First-principles data

2H-WSe<sub>2</sub> [P6<sub>3</sub>/mmc] by rev-vdW-DF2 → volume 20.6 Å³ per atom [experiment: volume = 20.26 Å³/atom (diffraction)]
ordered GaP<sub>0.25</sub>As<sub>0.75</sub> [Amm2], -3% biaxial strain in the (001) plane by DFT (r2SCAN) → volume 21.3 Å³ per atom
La<sub>2</sub>TiFeO<sub>6</sub> [P4/mmm] by DFT (LDA) → volume 11.1 Å³ per atom
BaFe<sub>8</sub>Cd<sub>3</sub> [I4<sub>1</sub>/amd] by DFT (PBE) → volume 17.3 Å³ per atom
Ti2NBr [P-6m2] by DFT (PBE) → volume 13.8 Å³ per atom
Pb<sub>2</sub>FeCoO<sub>6</sub> [Fm-3m], at 4 GPa by DFT (LDA) → volume 10.4 Å³ per atom
SrZrO3 [Pnma] by rigid-ion Morse (force field) → volume 14.0 Å³ per atom [experiment: volume = 13.79 Å³/atom (diffraction)]
Pb<sub>2</sub>Zn<sub>2</sub>S<sub>3</sub>Se [P3m1] by DFT (r2SCAN) → volume 27.0 Å³ per atom
VSi [Fm-3m] by CHGNet 0.3.0 (machine-learned potential) → volume 14.7 Å³ per atom
Ge<sub>2</sub>SiN<sub>4</sub> [Cc] by DFT (PBE) → volume 11.0 Å³ per atom
hexagonal YAlO3 [P63/mmc] by SevenNet-0 (machine-learned potential) → volume 12.1 Å³ per atom [experiment: volume = 12.34 Å³/atom (diffraction)]
ordered Cd<sub>0.75</sub>Zn<sub>0.25</sub>O [Pm-3m] by DFT (PBE) → volume 13.0 Å³ per atom
ordered W<sub>0.75</sub>Mo<sub>0.25</sub>S<sub>2</sub> [Pmm2] by DFT (LDA) → volume 17.0 Å³ per atom
half-Heusler LaPtBi [F-43m] by DFT (r2SCAN) → volume 27.8 Å³ per atom
Sr3Ru2O5Br2 [I4/mmm] by PET-OMAD-S (machine-learned potential) → volume 16.7 Å³ per atom
ordered SnS<sub>1.75</sub>Se<sub>0.25</sub> [R3m], +2.4% biaxial strain in the (0001) plane by MACE-MPA-0+D3(BJ) (machine-learned potential) → volume 23.9 Å³ per atom
KNaO [F-43m], at 20 GPa by PBE+D3(BJ) → volume 13.6 Å³ per atom
fcc Ru by DFT (r2SCAN) → volume 13.6 Å³ per atom [experiment: Ru (P63/mmc): volume = 13.57 Å³/atom (diffraction)]
AgWO<sub>3</sub> [Pm-3m] by DFT (PBE) → volume 12.0 Å³ per atom
HoTb<sub>2</sub>FeSn<sub>2</sub> [Pnma] by DFT (PBE) → volume 25.7 Å³ per atom
w-InN, -1.5% uniaxial strain along [0001] by PET-OMat-S (machine-learned potential) → volume 16.0 Å³ per atom [experiment: unstrained InN (P63mc): volume = 15.39 Å³/atom (diffraction)]
Zn3S2Se [P3m1], at 3 GPa by DFT (PBEsol) → volume 19.5 Å³ per atom
LaGa2 [P6/mmm], +1% biaxial strain in the (0001) plane by DFT (PBE) → volume 24.4 Å³ per atom [experiment: unstrained LaGa2 (P6/mmm): volume = 23.71 Å³/atom (diffraction)]
Ti2TaVC4 [C2/m], -1.5% biaxial strain in the (001) plane by SevenNet-l3i5 (machine-learned potential) → volume 10.0 Å³ per atom
ordered Sn<sub>0.25</sub>Si<sub>0.75</sub>O<sub>2</sub> [C2/m] by DFT (PBEsol) → volume 9.0 Å³ per atom
TiAgTeSe [R3m], at 8 GPa by DFT (PBEsol) → volume 19.2 Å³ per atom
InCl [Cmcm], +1.2% uniaxial strain along [010] by PET-OMAD-S (machine-learned potential) → volume 27.9 Å³ per atom [experiment: unstrained InCl (P213): volume = 29.56 Å³/atom (diffraction)]
Al<sub>2</sub>NP [P3m1], -3% biaxial strain in the (0001) plane by DFT (PBE) → volume 14.6 Å³ per atom
EuTa<sub>2</sub>O<sub>6</sub> [P4/mmm], -0.8% biaxial strain in the (001) plane by PET-OMat-S (machine-learned potential) → volume 13.9 Å³ per atom [experiment: unstrained EuTa2O6 (Pmmm): volume = 13.02 Å³/atom (diffraction)]
RbBr [Pm-3m], -2% biaxial strain in the (001) plane by PBEsol+D3(BJ) → volume 30.6 Å³ per atom [experiment: unstrained RbBr (Fm-3m): volume = 40.65 Å³/atom (diffraction)]
Cs2Nb2I3Br3 [Amm2], +1% biaxial strain in the (001) plane by SevenNet-l3i5 (machine-learned potential) → volume 41.2 Å³ per atom
TiInP<sub>2</sub> [P4/mmm] by DFT (PBEsol) → volume 18.0 Å³ per atom